Computed values

formula; space group; system; functional; remark; result; observed
chalcopyrite MgSiAs2; -; -; PBEsol; -; "hole mass (harmonic mean over directions) 0.218 m_e; shear modulus (Hill average) 27.03 GPa; Young's modulus (Hill average) 70.85 GPa; elastic constant C11 99.40 GPa; elastic constant C12 45.32 GPa"; -
SnGe3O8; C2/m; -1% uniaxial strain along [001]; PBEsol; -; hole mass (harmonic mean over directions) 1.295 m_e; -
potassium molybdenum sulfide (KMoS2); P-1, No. 2; -; SCAN; doubtful; hole mass (harmonic mean over directions) 2.581 m_e; -
GeSi4C5; R3m, No. 160; -; GFN1-xTB (tight binding); -; "hole mass (harmonic mean over directions) 1.042 m_e; shear modulus (Hill average) 129.9 GPa; Young's modulus (Hill average) 319.3 GPa; elastic constant C11 384.8 GPa; elastic constant C12 120.2 GPa"; -
chalcopyrite CdSiAs2; -; -; PBEsol; -; hole mass (harmonic mean over directions) 0.103 m_e; -
willemite-II Si3N4; -; under uniaxial strain of -1.5% in the [001] direction; GFN1-xTB (tight binding); doubtful; hole mass (harmonic mean over directions) 2.408 m_e; -
Cu2CdSiSe4; I-4, No. 82; ε = +1.5% along [001], all other strain components zero; PBEsol; -; "hole mass (harmonic mean over directions) 0.144 m_e; energy relative to the unstrained cell 1.277 meV/atom; uniaxial stress, positive in tension 1.315 GPa"; -
ZnTe; F-43m; +1.2% biaxial strain in the (001) plane; r²SCAN; -; "hole mass (harmonic mean over directions) 0.225 m_e; energy relative to the unstrained cell 1.711 meV/atom; mean in-plane stress, positive in tension 0.805 GPa"; unstrained ZnTe (zincblende, F-43m): hole mass 0.65 m_e
Sb2Te3; Pnma; +1% biaxial strain in the (100) plane; PBE+D3(BJ); doubtful; hole mass (harmonic mean over directions) 0.631 m_e; unstrained Sb2Te3 (R-3m): hole mass 0.34 m_e (lower valence band, pocket principal axis m2)
tantalum vanadium oxide (TaVO5); Cm, No. 8; -; rSCAN; -; hole mass (harmonic mean over directions) 2.229 m_e; -
gallium niobium carbide (GaNbC2); P63mc, No. 186; -; PBE; doubtful: the gap is so narrow that the bands may be inverted; hole mass (harmonic mean over directions) 0.670 m_e; -
MgZn5S3Se3; Pm, No. 6; -; PBE; -; hole mass (harmonic mean over directions) 0.372 m_e; -
tungsten chromium oxide (WCrO6); P21, No. 4; -; r²SCAN; doubtful; hole mass (harmonic mean over directions) 1.526 m_e; -
InB5N3Sb3; C2; -; r²SCAN+rVV10; -; hole mass (harmonic mean over directions) 0.230 m_e; -
half-Heusler LiMgP; F-43m, No. 216; -; r²SCAN+rVV10; -; hole mass (harmonic mean over directions) 0.417 m_e; -
Ga4As3P; P-43m, No. 215; at the lattice parameters of Al4As3P; PBE; -; hole mass (harmonic mean over directions) 0.084 m_e; -
KYTi2O6; I-42m; -; PBE+U; -; hole mass (harmonic mean over directions) 1.130 m_e; -
TlSbO3; R-3, No. 148; -; r²SCAN; -; hole mass (harmonic mean over directions) 2.495 m_e; -
yttrium scandium indium nitride (YScInN3); Cmmm, No. 65; -; PBEsol; -; "hole mass (harmonic mean over directions) 0.378 m_e; energy relative to the I4mm order 7.334 meV/atom"; -
GeTiO4; F-43m; -; PBEsol; doubtful; hole mass (harmonic mean over directions) 2.266 m_e; -
Hf3GeO8; P-43m, No. 215; biaxially strained by +1% in the (111) plane; PBE; doubtful; hole mass (harmonic mean over directions) 2.721 m_e; -
rutile (TiO2); -; shear strain of +5.4% between the [110] and [001] directions; vdW-DF; -; "hole mass (harmonic mean over directions) 3.522 m_e; energy relative to the unstrained cell 11.20 meV/atom; shear stress 6.068 GPa"; unstrained TiO2 (anatase, I41/amd): hole mass 0.8 m_e (298 K)
wurtzite ZnS; -; -; GLLB-SC; -; hole mass (harmonic mean over directions) 0.447 m_e; hole mass 0.49 m_e (in the basal plane, top)
BrF3; Cmc21, No. 36; biaxially strained by +0.5% in the (001) plane; PBE+D3(BJ); -; hole mass (harmonic mean over directions) 2.115 m_e; -
orthorhombic LaScO3; Pnma, No. 62; -; r²SCAN; -; hole mass (harmonic mean over directions) 1.582 m_e; -
LiSbOS; R3m, No. 160; -; r²SCAN; -; hole mass (harmonic mean over directions) 0.681 m_e; -
GeSiO4; C2, No. 5; under uniaxial strain of +0.75% in the [100] direction; PBEsol; doubtful; hole mass (harmonic mean over directions) 4.571 m_e; -
lithium copper tin sulfide (Li2Cu2SnS4); I-42m, No. 121; -; PBEsol; -; hole mass (harmonic mean over directions) 0.234 m_e; -
HfSi2N4; R3m, No. 160; at the lattice parameters of GeSi2N4; PBEsol; -; hole mass (harmonic mean over directions) 0.931 m_e; -
SnGe5Te3Se3; -; atomically thin sheet; PBE; -; hole mass (harmonic mean over directions) 0.146 m_e; -
barium strontium zirconium oxide (BaSrZr2O6); P4/mmm, No. 123; shear strain of +4.5% between the [100] and [001] directions; PBEsol; doubtful; hole mass (harmonic mean over directions) 1.261 m_e; -
yttrium scandium aluminum oxide (YScAl2O6); P-3m1, No. 164; -; mBJ; -; hole mass (harmonic mean over directions) 1.391 m_e; -